PtNiGeSi [Pmn21] (+1.6% biaxial strain in the (100) plane) was studied in DFT-LDA, where its N(E) within ~0.2 eV of EF equals 0.295 states/eV per atom, its energy relative to the unstrained structure equals 4.173 meV atom⁻¹ and its half-trace of the in-plane stress tensor (compression negative) equals 3.031 GPa.

TaRuIrCo [Pmmm] (+3.6% strain applied along the [010] axis) was studied in WC, where its N(E) within ~0.2 eV of EF equals 0.898 states/eV per atom and its average electron speed at the Fermi level equals 3.719 10⁵ m/s.

Mo3CrN4 [P2/m] (under biaxial strain of +1% in the (001) plane) was studied in revPBE (remark: doubtful), where its N(E) within ~0.2 eV of EF equals 0.530 states/eV per atom.

CoAgGe2 [Pmn21] was studied in AM05, where its N(E) within ~0.2 eV of EF equals 0.408 states/eV per atom.

TaCrMo2N4 [P-6m2] (-2.25% strain applied along the [11-20] axis) was studied in GGA-PBEsol, where its N(E) within ~0.2 eV of EF equals 0.450 states/eV per atom, its energy relative to the unstrained structure equals 8.267 meV atom⁻¹ and its σ (uniaxial, tension positive) equals -12.66 GPa.

HfTa4C5 [Immm] (under uniaxial strain of +1% in the [001] direction, other dimensions fixed) was studied in GGA-PBEsol, where its N(E) within ~0.2 eV of EF equals 0.272 states/eV per atom.

Within PBE+D3(BJ), TaMoS2Se2 [P-6m2] (+2.4% biaxial strain in the (0001) plane, other dimensions held) is found to have a N(E) within ~0.2 eV of EF of 0.454 states/eV per atom, an energy relative to the unstrained structure of 16.19 meV atom⁻¹ and a half-trace of the in-plane stress tensor (compression negative) of 5.345 GPa.

In experiments on unstrained FeNi (alloy, Fm-3m), the ordered moment is 2.6 μB (for Fe, neutron diffuse scattering). Within r2SCAN meta-GGA, FeNi [P4/mmm] (at the lattice parameters of FePd) is found to have a N(E) within ~0.2 eV of EF of 0.872 states/eV per atom, a spin polarization near the Fermi level of -69.25 % and a largest single-site spin moment (m_max) of 3.187 μ_B.

Within GGA-PBE, HfN [F-43m] is found to have a N(E) within ~0.2 eV of EF of 0.327 states/eV per atom and an average electron speed at the Fermi level of 7.345 10⁵ m/s.

Within r2SCAN meta-GGA, LuNi2Ge2 [I4/mmm] is found to have a N(E) within ~0.2 eV of EF of 0.603 states/eV per atom.

Within GGA-PBEsol, an ultrathin sheet of HfPtSe2Te2 is found to have a N(E) within ~0.2 eV of EF of 0.187 states/eV per atom.

Within DFT-LDA, LiAg7 [Fm-3m] (+0.8% strain applied along the [110] axis) is found to have a N(E) within ~0.2 eV of EF of 0.275 states/eV per atom, an energy relative to the unstrained structure of 0.365 meV atom⁻¹ and a σ (uniaxial, tension positive) of 0.921 GPa.

Sc2Ni2SnS [R3m] (+2% biaxial strain in the (0001) plane) was studied in DFT-LDA (remark: doubtful), where its N(E) within ~0.2 eV of EF equals 0.129 states/eV per atom.

TaWCo6 [P-6m2] (+1.2% uniaxial strain along [11-20]) was studied in GGA-PBEsol, where its N(E) within ~0.2 eV of EF equals 0.958 states/eV per atom, its energy relative to the unstrained structure equals 1.889 meV atom⁻¹ and its σ (uniaxial, tension positive) equals 4.521 GPa.

Within GGA-PBEsol, PdNiSi2 [P21/m] is found to have a N(E) within ~0.2 eV of EF of 0.310 states/eV per atom.

GaB3N3As [Pmm2] was studied in DFT-LDA, where its N(E) within ~0.2 eV of EF equals 0.157 states/eV per atom.